compound, symmetry, case, method, vacuum work function [eV], experiment
AuCuSn2, P-3m1, "(10-10) surface, 11.0 Å film", PBEsol, 4.41, -
MoNi, -, "(001)-oriented slab, about 11 Å thick ({001} on the underlying tetragonal axes), with W for the outermost Mo", PBE, 4.49, -
HfCoNiSi₂, C2/m, "(010)-oriented surface, 3.7 Å film", WC, 4.62, -
rock-salt HfC, Fm-3m, "(110) surface, 4.9 Å film", LDA, 3.95, HfC (Fm-3m): work function 3.4 eV
L10 FePd, P4/mmm, "(110)-oriented surface, 7.6 Å film", PBEsol, 4.66, -
BP, -, "O_{P} in a sheet, 1 in 16", LDA, 4.48, -
1T-TiSe₂, -, "2D sheet, 1 layer", PBEsol, 5.36, -
CsCl-type RuAl, -, "(110)-oriented surface, 12.6 Å film", PBE, 4.88, -
Ti₂CSi, Pmn2₁, "(100)-oriented surface, 8.9 Å film", PBE, 3.84, -
MnP-type ZrTe, Pnma, "(100) surface, 11.1 Å film", PBE, 4.53, -
CsFe2As2, I4/mmm, "(101) surface, 7.2 Å film", PBEsol, 3.59, "CsFe2As2 (122-type iron arsenide, I4/mmm): work function 1.3 eV ((001) face, photoemission spectroscopy)"
SiWO₄, Cmmm, "(100)-oriented surface, 12.7 Å film", PBE, 5.32, -
LiAg₂Cd, Fm3̄m, "(110)-oriented surface, 4.7 Å film", r²SCAN+D3(BJ), 3.83, -
NiSi, -, "(001)-oriented slab, about 11 Å thick, with Co for the outermost Ni", optB88-vdW, 4.77, -
GeSb2Se4, -, "sheet, under +2.4% of biaxial strain in its plane", PBE+D2, 5.74, -
TaSi2, -, "(0001) film, about 9 Å thick", PBE, 4.17, -